Simulation summary

crystal & space group & functional & result & measured \\
\hline
gamma-Si3N4 & - & RPBE & heat of formation -0.7 eV per atom & formation enthalpy -776 kJ/mol (powder, oxide melt drop solution calorimetry) \\
N4 Th3 & R-3m, No. 166 & revTPSS & volume 17 Å^3/atom & volume 16.94 Å³/atom (diffraction) \\
Cr3Si & Pm-3n & vdW-DF2 & effective isotropic shear modulus μ 132 GPa; isotropic Young's modulus 330 GPa; isotropic Poisson's ratio 0.249; C11 422 GPa; C12 117 GPa; C13 117 GPa & shear modulus 137 GPa, Young's modulus 351 GPa, Poisson's ratio 0.286, C11 415.5 GPa (single crystal, ultrasonic wave speeds), C12 98.7 GPa \\
Mn1 O3 Tb1 & Pnma, No. 62 & r2SCAN+D3 & volume 11 Å^3/atom & volume 11.43 Å³/atom (diffraction) \\
Cs1 S2 Sb1 & P2_1/c, No. 14 & r2SCAN, corrected for spin-orbit coupling & theoretical smallest direct gap 2.27 eV & - \\
Li1 O8 W2 Yb1 & P2/c, No. 13 & r2SCAN+rVV10 & atomization energy per atom 6.31 eV per atom & - \\
chalcopyrite CdGeAs2 & I-42d & HSE06 & compression modulus 62 GPa & bulk modulus 70 GPa \\
malayaite (CaSnSiO5) & - & RPBE & a 6.907 angstrom; lattice parameter b 9.039 angstrom; c-axis lattice parameter 7.350 angstrom; lattice parameter β 113.95 ° & a = 6.668 Å (X-ray diffraction, on the paper's own axes) \\